Crystal & Symmetry & System & Method & Remark & Result & measured \\
\hline
Cd$_{2}$SnS$_{2}$Te & No. 164 & - & PET-OMAD-S (machine-learned potential) & - & frequency of the lowest Γ-point optical mode (negative values denote imaginary frequencies) 44.05 1/cm & - \\
A15 Mo3Ge & Pm-3n & - & MACE-MPA-0 (machine-learned potential) & - & atomic volume 15 Å³ per atom & - \\
CoPdO3 & R3c & - & PET-OMAD-S (machine-learned potential) & without LO-TO splitting & highest Γ-point phonon frequency 591 1/cm & - \\
CuC$_{6}$F$_{5}$ & No. 63 & - & r2SCAN+D3(BJ) & - & E$_{form}$ -0.7 eV atom⁻¹ & - \\
Rb$_{2}$SnClBr$_{5}$ & No. 107 & - & SCAN+rVV10 & doubtful & m$_{h}$* (harmonic average over directions) 1.062 m₀ & - \\
CrPt$_{5}$P & No. 123 & spiral magnetic structure, 120° turn angle & LDA & - & net spin moment 0.0 μB per atom & - \\
UAl3 & Pm-3m & +2.25% uniaxial strain along [001] & PBEsol & not the ground state & atomic volume 19 Å³ per atom & unstrained UAl3 (Pm-3m): volume 19.23 Å³/atom (diffraction) \\
Pd$_{3}$Ni$_{13}$ & No. 187 & - & HSE06 & - & calculated energy band gap 0.0 eV & - \\